Computed values

Q: What does r2SCAN+rVV10 give for KReO4 in I41/a?
A: The bulk modulus is 30 GPa.
In experiments on it, the bulk modulus is 18 GPa.

Q: What does r2SCAN give for Rh7Ga in Fm-3m?
A: The formation energy is -0.2 eV/atom.

Q: What does r2SCAN give for tetragonal Mo<sub>5</sub>Si<sub>3</sub>(112) surface in I4/mcm, #140?
A: The WF is 4.2 eV.

Q: What does B3LYP give for CuPN<sub>2</sub> in I-42d, #122?
A: The theoretical minimum direct energy gap is 4.30 eV, the calculated density is 5.14 g/cc and the decomposition energy (negative if stable) is 27 meV atom⁻¹.

Q: What does DD-r2SCANH with spin-orbit coupling give for Sb3TeI4Cl3 in P3m1?
A: The DD-r²SCANH direct–fundamental gap difference E<sub>g</sub>,dir − E<sub>g</sub> is 0.29 eV.

Task: estimate the r2SCAN+rVV10 result for rutile GeO2 in P42/mnm.
Answer: formation energy -1.9 eV/atom
In experiments on GeO2 (P42/mnm), the formation enthalpy is -580.1 kJ/mol, or -2.004 eV/atom (298.15 K).

Q: What does DD-r2SCANH with spin-orbit coupling give for K<sub>2</sub>Nb<sub>3</sub>F<sub>9</sub> in P-1, #2?
A: The theoretical band gap is 3.7 eV.

Q: What does r2SCAN give for Ba<sub>5</sub>Co<sub>5</sub>O<sub>14</sub> in P-3m1, #164?
A: The calculated density is 6.13 g/cc, the decomposition energy (negative if stable) is -3 meV atom⁻¹ and the E<sub>coh</sub> is 5.13 eV/atom.

Q: What does rev-vdW-DF2 give for SbTe<sub>2</sub>(01-12) surface in P-3m1, #164?
A: The WF is 4.8 eV.

Task: estimate the r2SCAN result for Gd2ReO5 in P4/n.
Answer: bulk modulus 145 GPa

Q: What does r2SCAN+rVV10 give for Ga<sub>2</sub>SiSe(101) surface in I-42d, #122 (remark: may be polar)?
A: The surface energy γ is 1.0 J/m².

Task: estimate the HSE06 result for β-SnSe in Cmcm, #63.
Answer: theoretical band gap 0.5 eV
Measurements on SnSe (Pnma) find a band gap of 0.88 eV (polycrystal, 95% dense, UV-Vis-NIR reflectance).

Q: What does r2SCAN give for MgAuGa in P-62m, #189?
A: The formation energy is -0.4 eV/atom.

Q: What does r2SCAN+rVV10 give for Cd<sub>2</sub>ZnSe<sub>3</sub> in Cc, #9?
A: The m<sub>h</sub>* along the heaviest direction is 0.82 m₀, the energy separation between the highest and second-highest valence bands at the VBM k-point is 0.01 eV, the minimum splitting between the top two valence bands near the VBM is 0.00 eV and the splitting between the spin-up and spin-down valence band maxima is 0.00 eV.

Task: estimate the HSE06 result for Sr<sub>5</sub>Al<sub>10</sub>Si<sub>14</sub>O<sub>48</sub> in P1, #1.
Answer: theoretical band gap 6.1 eV

Task: estimate the r2SCAN result for Ca<sub>8</sub>TaNb<sub>7</sub>O<sub>24</sub>(O<sub>2</sub>)<sub>4</sub> in P1, #1.
Answer: calculated density 4.08 g/cc, decomposition energy (negative if stable) 68 meV atom⁻¹ and E<sub>coh</sub> 6.23 eV/atom